Simulation summary

SCAN run on AsCuS2 [P3m1] (remark: doubtful) finished: mean electron mass = 0.16 m_e
r²SCAN run on GeSi4C4Sn [P3m1], +2% biaxial strain in the (10-10) plane finished: calculated band gap = 0.00 eV
LDA run on cubic BiK3, +2% [110] uniaxial strain finished: energy relative to the unstrained cell = 0.504 meV/atom, uniaxial stress, positive in tension = 0.373 GPa
GGA-PBE run on N2NbTa [P-6], (0001)-plane biaxial strain: -0.8% finished: density of states within about 0.4 eV of the Fermi level = 0.137 states/eV per atom, energy relative to the unstrained cell = 3.138 meV/atom, mean in-plane stress, positive in tension = -5.133 GPa
PBEsol+D3 run on OS3Zn4 [Cm], (010)-plane biaxial strain: -1.2% finished: volume = 16.9 Å³/atom
revPBE run on MoW [Imma], C2/m symmetry prior to optimization finished: calculated band gap = 0.00 eV
GGA-PBE run on AuCl3CsCu [Ama2], -1.6% [100] uniaxial strain finished: longest distance from Cu to its first shell of neighbours = 2.265 Å, mean transverse strain = 0.353 %
GGA-PBE run on Co2PtSi6 [Immm], on the lattice of Co2NiSi6 finished: density of states within about 0.2 eV of the Fermi level = 0.244 states/eV per atom
GGA-PBEsol run on Zr2Ga3Al3 [I-4m2] finished: volume = 16.8 Å³/atom
GGA-PBE run on LiNbS3 [C2/m] finished: mean electron mass = 0.52 m_e
GGA-PBE run on cubic MgMoO6Sr2 finished: calculated smallest direct gap = 2.138 eV; vs measured: MgMoO6Sr2 (I4/m): band gap = 2.7 eV (powder, diffuse reflectance)
WC run on PbGe5 [P21] (remark: doubtful: it includes the strain energy of another functional's geometry) finished: energy of formation = 0.18 eV/atom
SevenNet-l3i5+D3(BJ) (machine-learned potential) run on Cd3Be3SSe5 [P3m1] finished: bulk modulus = 58 GPa
GGA-PBE run on B8CrMn [C2/m], [100] axis strained by +2.4%, remaining dimensions unchanged finished: net moment = 0.06 μB/atom
PET-OMat-S (machine-learned potential) run on PPb [Fm-3m], at a pressure of 4 GPa finished: bulk modulus = 78 GPa
WC run on InTi [P4/mmm] finished: bulk modulus = 107 GPa
LAK run on N2NbV [P-6m2] finished: calculated band gap = 0.00 eV
revTPSS run on LiO4Sn3 [Cmmm], at a pressure of 20 GPa (remark: doubtful: it relaxed to a cell whose proportions differ from the given one's by over 8%) finished: volume = 11.7 Å³/atom
GFN1-xTB (tight binding) run on Cu7Ni [Fm-3m] finished: bulk modulus = 75 GPa
GGA-PBE run on BaBrCl [P4/nmm] (remark: without LO-TO splitting) finished: top optical phonon = 189 cm-1
r²SCAN run on HfSe2 [P21/c], +2% biaxial strain in the (100) plane, other dimensions held finished: lowest optical phonon at the zone centre (negative if imaginary) = 47.18 cm⁻¹
PET-OMat-S (machine-learned potential) run on GaY2BN4 [Cm] finished: energy of formation = -0.91 eV/atom
LAK run on LiMgPt4 [P-6], (0001)-plane biaxial strain: +3.6% finished: density of states within about 0.2 eV of the Fermi level = 0.486 states/eV per atom
r2SCAN+D3(BJ) run on orthorhombic Te2W, (001)-plane biaxial strain: -3.6% finished: lattice constant a = 3.376 Å, lattice constant b = 6.047 Å, lattice constant c = 14.65 Å, density = 9.751 g/cm³, mean distance to the nearest neighbour = 2.723 Å, shortest distance from Te to its first shell of neighbours = 2.701 Å; vs measured: Te2W (orthorhombic Td, Pmn21): a = 3.496, b = 6.282, c = 14.073 Å (earlier experimental lattice parameter, on the paper's own axes); unstrained Te2W (Pmn21): density = 9.43 g/cm³
WC run on Mo2GaC MAX phase [P63/mmc], +1.5% biaxial strain in the (0001) plane, other dimensions held finished: calculated band gap = 0.00 eV; vs measured: unstrained Mo2GaC (MAX phase, P63/mmc): band gap = 0 eV (a metal, no gap)
GGA-PBEsol run on Re3Fe3Ni2 [Amm2] finished: volume = 12.0 Å³/atom
AM05 run on HfO4Zr [R-3m], at a pressure of 6 GPa finished: mean electron mass = 0.80 m_e
GGA-PBEsol run on As3In5N2 [R3m], -0.8% [0001] uniaxial strain finished: density of states within about 0.2 eV of the Fermi level = 0.146 states/eV per atom, energy relative to the unstrained cell = 0.444 meV/atom, uniaxial stress, positive in tension = -0.887 GPa
LDA run on CuGaSi [P4/nmm], (001)-plane biaxial strain: -1.5% (remark: doubtful) finished: energy relative to the unstrained cell = 2.063 meV/atom
r²SCAN run on Al2Ga3InP6 [P3m1] finished: density = 3.683 g/cm³, mean distance to the nearest neighbour = 2.379 Å, lattice constant a = 3.897 Å, lattice constant c = 19.32 Å, mean distance from the P site to its 4 nearest neighbours = 2.398 Å
PBE+D3(BJ) run on AlN [F-43m] finished: shear modulus (Hill average) = 123.3 GPa, Young's modulus (Hill average) = 305.9 GPa, elastic constant C11 = 286.2 GPa, elastic constant C12 = 151.5 GPa, elastic constant C44 = 184.6 GPa; vs measured: AlN (P63mc): shear modulus = 131 GPa (ceramic, average over several tests, plate impact tests), Young's modulus = 350 GPa (typical value)
MACE-MPA-0 (machine-learned potential) run on CoPt2NiSi4 [Pm] finished: lowest optical phonon at the zone centre (negative if imaginary) = 87.67 cm⁻¹